Ag3Hg2In (P2/c); DFT-r2SCAN; volume 19.7 Å³ per atom
Sm6CrO12 (R-3); DFT-r2SCAN; volume 14.2 Å³ per atom
YCrS3 (Pnma); DFT-r2SCAN; volume 18.2 Å³ per atom
Mg4P6ON12 (I-43m); DFT-r2SCAN; volume 11.5 Å³ per atom
Y2O2(O2) (C2/m); r²SCAN+rVV10; volume 12.7 Å³ per atom; vs observed: Y2O2(O2) (P21/c): volume 17.16 Å³/atom (diffraction)
Al2AsS4 (P4/nnc); DFT-r2SCAN; volume 22.4 Å³ per atom
GaGeSe (P6_3mc); r²SCAN+rVV10; volume 24.1 Å³ per atom
KHf2Zr4As3Te6 (Cm); DFT-r2SCAN; volume 30.4 Å³ per atom
InAlSb2 (I-42d); r²SCAN+rVV10; volume 31.7 Å³ per atom
rutile NbO2 (P42/mnm); r²SCAN+rVV10; volume 11.7 Å³ per atom; vs observed: NbO2 (I41/a): volume 11.72 Å³/atom (diffraction)
MgBe3Te4 (P-4m2); r²SCAN+rVV10; volume 25.0 Å³ per atom
Cu4MoO5 (I-4); r²SCAN+rVV10; volume 13.0 Å³ per atom